DFT results

Q: What does r2SCAN+U, with HSE06's ε∞ give for pauflerite (vanadyl sulfate)?
A: The low-frequency dielectric constant is 8.

Q: What does r2SCAN0 give for lead aluminate (space group Ama2)?
A: The low-frequency dielectric constant is 14.

Q: What does r2SCAN+U, with HSE06's ε∞ give for Lu2NiMnO6 (space group P21/c)?
A: The low-frequency dielectric constant is 16.

Q: What does r2SCAN give for magnesium metasilicate (space group P-1)?
A: The low-frequency dielectric constant is 10.
In the lab, MgSiO3 (phase not stated) shows a static permittivity of 6 (ceramic, at 1 MHz).

Task: estimate the r2SCAN result for Pb2Ti3O8 (space group Cm).
Answer: low-frequency dielectric constant 79

Q: What does r2SCANh give for Ba8In8O19 (space group Cm)?
A: The low-frequency dielectric constant is 15.

Task: estimate the r2SCAN, with HSE06's ε∞ result for Li2MnSnO4 (space group Pc).
Answer: low-frequency dielectric constant 7

Task: estimate the r2SCAN result for SmScO3 (space group Pnma).
Answer: low-frequency dielectric constant 24
When it is measured, the static permittivity is 24 (capacitance at room temperature).